With HSE, we obtain for LaAcAg<sub>2</sub>Se<sub>4</sub> [P2/m, no. 10] a B<sub>0</sub> of 49 GPa.
With GGA-PBEsol, we obtain for AgPt<sub>4</sub>Cd<sub>3</sub> [I4/mmm, no. 139] a B<sub>0</sub> of 175 GPa.
Calculations on SnHfSiGeO7 [P1] with MACE-MPA-0 (machine-learned potential) yield a B<sub>0</sub> of 105 GPa.
Calculations on AlZr<sub>2</sub>Ag [P4/mmm, no. 123] with r²SCAN yield a B<sub>0</sub> of 110 GPa.
With r²SCAN, we obtain for SnK<sub>2</sub>GeBr<sub>6</sub> [R3, no. 146] a B<sub>0</sub> of 6 GPa.
Experimentally, MnCaSi2O6 (C2/c) has a bulk modulus of 97.3 GPa (single crystal, high-pressure single-crystal X-ray diffraction). Calculations on MnCaSi<sub>2</sub>O<sub>6</sub> [R-3, no. 148] with PET-OMat-S (machine-learned potential) yield a B<sub>0</sub> of 80 GPa.
With GGA-PBEsol, we obtain for AlIn<sub>2</sub>As<sub>2</sub>Sb [Imm2, no. 44] a B<sub>0</sub> of 55 GPa.
Calculations on ZnCdMg<sub>2</sub>S<sub>4</sub> [R3m, no. 160] with GGA-PBEsol yield a B<sub>0</sub> of 84 GPa.
Calculations on GdKPo<sub>2</sub> [P6<sub>3</sub>/mmc, no. 194] with r²SCAN yield a B<sub>0</sub> of 26 GPa.
With GGA-PBEsol, we obtain for InAsO4 [Cmcm] a B<sub>0</sub> of 76 GPa.
With GGA-PBEsol, we obtain for Au<sub>3</sub>AgNb [Cm, no. 8] a B<sub>0</sub> of 176 GPa.
Calculations on magnesium hafnate (MgHfO<sub>3</sub>) [R3c, no. 161] with GGA-PBEsol yield a B<sub>0</sub> of 171 GPa.
With GGA-PBEsol, we obtain for Co<sub>2</sub>MoW<sub>3</sub> [Fmm2, no. 42] a B<sub>0</sub> of 314 GPa.
Calculations on HfSi<sub>2</sub>GeO<sub>8</sub> [Cmmm, no. 65] with GGA-PBEsol yield a B<sub>0</sub> of 256 GPa.
With PET-OMat-S (machine-learned potential), we obtain for Nb3CrMo4 [P4/mmm] a B<sub>0</sub> of 222 GPa.
With HSE, we obtain for Au<sub>3</sub>CaSr<sub>2</sub>Si<sub>6</sub> [C2/m, no. 12] a B<sub>0</sub> of 74 GPa.